Calculated properties

Within GGA-PBEsol, CsVCl$_{6}$ [R-3] is found to have a cell volume per atom of 27 Å³ per atom.
CdZn$_{3}$Se$_{3}$Te [R3m] was studied in HSE, where its cell volume per atom equals 26 Å³ per atom.
Sn$_{4}$Se$_{5}$Te$_{3}$ [P3m1] was studied in rVV10, where its cell volume per atom equals 29 Å³ per atom.
Pd$_{2}$PtIn$_{3}$ [P-3m1] was studied in r²SCAN, where its cell volume per atom equals 18 Å³ per atom.
PbB2SO2F2 [Cm] was studied in r2SCAN+rVV10, where its cell volume per atom equals 12 Å³ per atom.
Within GGA-PBEsol, NiWP$_{2}$ [P6$_{3}$/mmc] is found to have a cell volume per atom of 13 Å³ per atom.
HfGaAl$_{2}$ [I4/mmm] was studied in r²SCAN, where its cell volume per atom equals 17 Å³ per atom.
Hg5MgS4Te2 [P3m1] was studied in MS0, where its cell volume per atom equals 28 Å³ per atom.
L12 MnNi3 [Pm-3m] (+1% uniaxial strain along [001]) was studied in HISS, where its cell volume per atom equals 12 Å³ per atom. In the lab, unstrained MnNi3 (Pm-3m) shows a volume of 11.60 Å³/atom (diffraction).
Within HSE, ZrPt$_{8}$ [I4/mmm] is found to have a cell volume per atom of 16 Å³ per atom.
BaB$_{2}$GeO$_{6}$ [R-3] was studied in MACE-MPA-0 (machine-learned potential), where its cell volume per atom equals 12 Å³ per atom.
Within GGA-PBEsol, Co$_{2}$PtNiSi$_{2}$ [P-4m2] is found to have a cell volume per atom of 13 Å³ per atom.